First-principles data

La₆Ti₃O₂ (I4/mmm) by MACE-MPA-0 (machine-learned potential) -> wavenumber of the lowest-lying optical phonon at the Brillouin zone centre (negative if imaginary) 22.14 1/cm
TiAuGa (F-43m) by GGA-PBEsol (remark: doubtful) -> static dielectric constant 28
BaAuGa₃ (I4mm) by HSE -> elastic constant C33 85.48 GPa, elastic constant C44 37.13 GPa, ν_VRH 0.290, longitudinal sound speed in the polycrystalline material 3.506 km/s, isotropic aggregate V_S 1.905 km/s, Debye temperature derived from elastic moduli 223.2 K
WRuIrCo (Pmmm) by DFT-LDA -> density of states within about 0.2 eV of the Fermi energy 0.527 states/eV per atom, Fermi velocity averaged over the Fermi surface 4.819 10⁵ m/s
SrHfF₆ (R3̄m) by r²SCAN -> electron effective mass 0.79 m₀
In₆WO₁₂ (R3̄), -3.6% uniaxial strain along [0001] by GGA-PBEsol -> volume 12 Å^3/atom; vs measured: unstrained In6WO12 (R-3): volume = 12.19 Å³/atom (diffraction)
YHfZr₂N (P4/mmm), on the lattice of ScHfZr2N by r²SCAN -> density of states within about 0.2 eV of the Fermi energy 0.882 states/eV per atom, Drude ħω_p (rms average over x, y and z) 4.237 eV, in-plane Drude plasma frequency 4.381 eV, c-axis Drude plasma frequency 3.933 eV, ⟨ρλ⟩ (orientational average) 10.83 10⁻¹⁶ Ω m², resistivity–mean free path product in the basal plane 10.03 10⁻¹⁶ Ω m²
BC8 Si, -2.4% biaxial strain in the (001) plane by PET-MAD-S 1.6 (machine-learned potential) -> volume 18 Å^3/atom; vs measured: unstrained Si (Ia-3): volume = 18.26 Å³/atom (diffraction)
WPd₂Ag (P4/mmm), +1.5% biaxial strain in the (001) plane, other dimensions held by GGA-PBEsol -> density of states within about 0.2 eV of the Fermi energy 0.456 states/eV per atom, Fermi velocity averaged over the Fermi surface 5.590 10⁵ m/s, strain energy per atom 9.567 meV per atom, ⟨σ_∥⟩ (tension positive) 6.535 GPa
L12 Cu₃Al by PET-OMAD-S (machine-learned potential) (remark: without LO-TO splitting) -> maximum zone-center phonon frequency (no LO-TO splitting) 289 1/cm
Sn₅Ge₄Si₃ (Cm) by PET-OMat-S (machine-learned potential) -> ΔE_f 0.1 eV/atom
Hf₅Hg (P4/mmm) by DFT-LDA -> volume 21 Å^3/atom
Hf₆Nb₂CrIn₃ (Cmmm) by GGA-PBEsol -> volume 20 Å^3/atom
Mg₂HfPt₃ (P4/mmm) by HSE -> ΔE_f -1.0 eV/atom
TaZr₂Mn (Immm) by MACE-MPA-0 (machine-learned potential) -> Hill-averaged shear modulus G_H 40.84 GPa, Young's modulus E in the Hill approximation 111.2 GPa, ν_VRH 0.362, longitudinal sound speed in the polycrystalline material 4.431 km/s, isotropic aggregate V_S 2.061 km/s, Debye temperature derived from elastic moduli 263.4 K
hafnon (HfSiO₄), -2% uniaxial strain along [110] by PET-MAD-S 1.6 (machine-learned potential) -> lattice thermal conductivity (κ_xx + κ_yy + κ_zz)/3 at 300 K 21.31 W/m-K, phonon thermal conductivity perpendicular to the c-axis at 300 K 19.79 W/m-K, phonon thermal conductivity along the c-axis at 300 K 24.35 W/m-K, isotopically pure lattice thermal conductivity κ_pure at 300 K, averaged over x, y and z 21.48 W/m-K; vs measured: unstrained HfSiO4 (I41/amd): thermal conductivity = 13.3 W/(m K) (polycrystal, 97.6% dense, 303 K, laser flash and hot disk), thermal conductivity = 11 W/(m K) (polycrystal, 295 K)
Sc6As3TeSe2 (C2/m) by PET-MAD-S 1.6 (machine-learned potential) -> Hill-averaged shear modulus G_H 49.83 GPa, Young's modulus E in the Hill approximation 123.1 GPa, max. Γ phonon freq. (computed cell) 269.3 1/cm, mixing energy relative to Sc₂AsSe and Sc₂AsTe in the R3̄m structure 10.74 meV per atom, ν_VRH 0.235, longitudinal sound speed in the polycrystalline material 5.330 km/s
K₃MgCdBiO₆ (C2) by r²SCAN -> theoretical electronic band gap 1.9 eV
W₂NbIr (P4₂/mmc) by r²SCAN -> volume 16 Å^3/atom
Cu₂Co₂PtNi (P4/mmm), -1% biaxial strain in the (001) plane by r²SCAN (remark: without LO-TO splitting) -> maximum zone-center phonon frequency (no LO-TO splitting) 274 1/cm
stannite Cu2HgGeS4 (I-42m), +0.5% biaxial strain in the (110) plane by PBE0 -> theoretical minimum direct band gap 1.761 eV; vs measured: unstrained Cu2HgGeS4 (high-temperature orthorhombic, Pmn21): band gap = 1.6 eV
MgZnTe₂ (P4̄m2) by GGA-PBEsol -> volume 31 Å^3/atom
Ra₂Be₄As₃P (Amm2) by HSE -> volume 20 Å^3/atom
BaBiPO₆ (P312) by r2SCAN+D3(BJ)-ATM (remark: doubtful) -> hole conductivity effective mass (directional harmonic mean) 4.918 m₀
Ba₂CuAgN (P4/mmm) by SevenNet-0 (machine-learned potential) -> ΔE_f -0.3 eV/atom
NaLi₂V₃O₆ (Cm) by r²SCAN (remark: doubtful) -> electron effective mass 1.22 m₀
MgSc₂GeO₆ (P3̄m1), -1.6% biaxial strain in the (0001) plane by GGA-PBEsol (remark: without LO-TO splitting) -> maximum zone-center phonon frequency (no LO-TO splitting) 782 1/cm
V4SnTe8 (F-43m) by optPBE-vdW -> ΔE_f -0.3 eV/atom
K₂Na₂ZrSe₄ (C2/m) by r²SCAN (remark: doubtful) -> electron effective mass 0.68 m₀
AgMnO₂ (C2/m), +1% biaxial strain in the (100) plane by optB86b-vdW+SOC (remark: not the ground state) -> total magnetic moment per atom 1.0 μB per atom
LiCdIrH₆ (F4̄3m) by PET-MAD-S 1.6 (machine-learned potential) -> longitudinal sound speed in the polycrystalline material 3.917 km/s, isotropic aggregate V_S 1.994 km/s, Debye temperature derived from elastic moduli 325.8 K
Al₅PAs₂Sb₂ (R3m) by PET-MAD-S 1.6 (machine-learned potential) (remark: without LO-TO splitting) -> maximum zone-center phonon frequency (no LO-TO splitting) 426 1/cm